Calculated properties

According to r2SCAN, Na5BrCl4 (R-3m) has a formation energy of -2.04 eV atom⁻¹.
According to r2SCAN, orthorhombic Be₂Mg₂La₃Si₄ (Pmmm) has a formation energy of -0.58 eV atom⁻¹.
At the r2SCAN level, CaAs9 (R-3m) shows a formation energy of -0.04 eV atom⁻¹.
At the r2SCAN+rVV10 level, triclinic ordered As₂Te₁.₅S₁.₅ (P1̄) shows a formation energy of -0.09 eV atom⁻¹.
According to r2SCAN, tetragonal RhLiH (P4/mmm) has a formation energy of -0.23 eV atom⁻¹.
At the r2SCAN level, orthorhombic ZnNiC₄N₄ (Pccm) shows a formation energy of 0.17 eV atom⁻¹.
At the PBE level, cubic SnRhScLi (F4̄3m) shows a formation energy of -0.74 eV atom⁻¹.
According to r2SCAN+rVV10, triclinic Rb₂AtI₆Br (P1) has a formation energy of -0.73 eV atom⁻¹.
According to r2SCAN, tetragonal Hf₃Si₂ (P4/mbm) has a formation energy of -0.84 eV atom⁻¹.
According to r2SCAN, tetragonal SnZr₂Sc (P4/mmm) has a formation energy of -0.40 eV atom⁻¹.
In the lab, GaN (P63mc) shows a formation enthalpy of -130 kJ/mol (a quantity whose measured values have been debated). According to HSE06, GaN has a formation energy of -0.56 eV atom⁻¹.
At the vdW-DF3-opt2 level, rhombohedral AlGeTe (R3̄m) shows a formation energy of -0.28 eV atom⁻¹.
According to r2SCAN+rVV10, rhombohedral SrBaNH (R3m) has a formation energy of -0.76 eV atom⁻¹.
At the r2SCAN level, cubic Na₃RbHF₃ (Pm3̄m) shows a formation energy of -2.12 eV atom⁻¹.
According to r2SCAN, hexagonal BeLiKH₄ (P6₃) has a formation energy of -0.36 eV atom⁻¹.
At the r2SCAN level, C15 Pt₂La shows a formation energy of -1.16 eV atom⁻¹.